Computed values

Calculations on Beᵢ in VMoC (P3m1) with r2SCAN yield a Δμ_tot of the cell upon incorporation of a single Be atom of 0.00 Bohr magnetons. Calculations on CaAs2O6 (P-31m) with DD-r2SCANH with spin-orbit coupling yield a calculated energy band gap of 7.34 eV. With HSE06, we obtain for AgHg₂InTe₄ (I4̄2m) a calculated energy band gap of 0.48 eV. Calculations on CdAl2 (P-3m1) with r2SCAN yield a shear modulus μ of 19 GPa and a tensile modulus of 52 GPa. Calculations on ordered In₁.₅Ga₀.₅O₃ (R3̄) with G0W0@r2SCAN (with r2SCAN's spin-orbit coupling added) yield a calculated G0W0+SOC direct band gap of 3.41 eV and a calculated Eg,dir − Eg (G0W0+SOC) of 0.11 eV. Calculations on Sr2ZnTeO6 (I4/m) with r2SCAN yield a magnetic moment of 0.00 μB per atom. With r2SCAN+rVV10, we obtain for Y2Ge2O7 (P21/m) an average volume per atom of 13.5 A^3/atom. Experimentally, Y2Ge2O7 (P41212) has a volume of 13.02 Å³/atom (diffraction). Calculations on ZnBeO2 (I-42d) with diffusion Monte Carlo on cohesion (with LDA's fixed nodes, against r2SCAN+rVV10) yield a DMC correction to the cohesive energy of -0.17 eV/atom. With r2SCAN, we obtain for Y₅Si₄ (Cmce) a crystal density of 4.32 g/cc, an E_compound − E_competing phases of 16 meV/atom, a cohesive energy (E_coh) of 5.20 eV/atom and a DOS(EF) of 0.43 per eV per atom. Experimentally, Y5Si4 (phase not stated) has a density of 4.51 g/cm³ (X-ray). Calculations on the (021) surface of Lu2Zr2O7 (C2/m) with r2SCAN yield a surface formation energy of 1.22 J m⁻². Calculations on SrNdCrO₄ (I4mm) with HSE06 (remark: 4f levels left out) yield a calculated energy band gap of 3.80 eV. With RPA, on RPBE's structures, we obtain for MnPd₃Cu₄(001) (Pmm2) (sites: 1) a RPA adsorption energy of H of -0.17 eV. Calculations on Th₂Al₃Si₄ (Cmce) with RPBE yield a nitrogen adsorption energy calculated with the RPBE functional of -1.55 eV. Calculations on In₂O₃(110) (Pnma) with r2SCAN+rVV10 (remark: about 0.6 eV more on a face of like energy; the crystal distorts in a learned potential) yield a semi-local DFT electron affinity (EA) of 5.57 eV and an ionisation energy I at the semilocal level of 6.48 eV. Measurements on In2O3 (Ia-3) find an electron affinity of 4.5 eV and an ionisation energy of 8.15 eV. Calculations on AlTi4N3 (P63/mmc) with r2SCAN yield a {0001} Wulff area fraction of 12 %. Calculations on Hf₂NiAl₃(101̄1) (P6₃/mmc) with r2SCAN yield a surface formation energy of 2.01 J m⁻². With r2SCAN, we obtain for Ni₃B(001) (Pnma) (non-spin-polarized) a surface formation energy of 2.54 J m⁻². With r2SCAN, we obtain for CuPdTe4 (P2/m) a magnetic moment of 0.00 μB per atom. With G0W0@r2SCAN, we obtain for CdZn4S5 (P3m1) a calculated Eg (G0W0) of 2.85 eV. Measurements on CdZn4S5 (alloy, F-43m) find a band gap of 3.25 eV (film, 190 nm, optical absorption). With r2SCAN+U, at the ground state's structure, we obtain for Y₂BeO₄ (Pnma) a predicted Ce³⁺ 5d level position below the host CBM of 0.32 eV. Calculations on PbMn₂F₆ (P3̄1m) with r2SCAN+U yield an average volume per atom of 15.5 A^3/atom. With r2SCAN+rVV10, we obtain for Vac_Hg× in HgIn₆Te₄ (P1̄) (at the Hg-rich extreme) an E_form of 0.22 eV. Calculations on Ta2As4O15 (P21) with an optimally tuned hybrid (PBE-based) yield a SR exact-exchange weight from optimal tuning of 27.7 % and a quadratic spread of the Wannier function used to tune the functional of 1.28 Å². With r2SCAN+rVV10, we obtain for Hf3Cd3O (Fd-3m) a shear modulus μ of 65 GPa and a tensile modulus of 167 GPa. Calculations on Cu₄TiS₄ (I4̄2m) with HSE06 yield a calculated energy band gap of 2.47 eV. With r2SCAN+rVV10, we obtain for (NH₄)₂C₄O₆N₈·2H₂O (P1̄) a magnetic moment of 0.00 μB per atom. With r2SCAN+rVV10, we obtain for Sb₁₀Se₃ (R3̄m) an average volume per atom of 29.4 A^3/atom. With r2SCAN, we obtain for Hf₃FeSi₃(201̄) (C2/m) a workfunction of 3.50 eV. With r2SCAN, we obtain for Pd₄AuB(100) (C2/m) a workfunction of 4.40 eV. With the study of adsorption in HSE06 (starting from r2SCAN's structures), we obtain for Sm₂CuMnO₆(010) (P2₁/c) an adsorption energy E_ads of OH calculated with the HSE06 hybrid functional of 0.68 eV. Calculations on Ba₁₆Sn₇CS₃₂ (P1) with r2SCAN+rVV10 yield a crystal density of 4.27 g/cc, an E_compound − E_competing phases of 36 meV/atom and a cohesive energy (E_coh) of 4.59 eV/atom. Calculations on Mg₃CdGa₈Sn₄N₁₆ (I4̄m2) with r2SCANh yield a calculated energy band gap of 1.95 eV.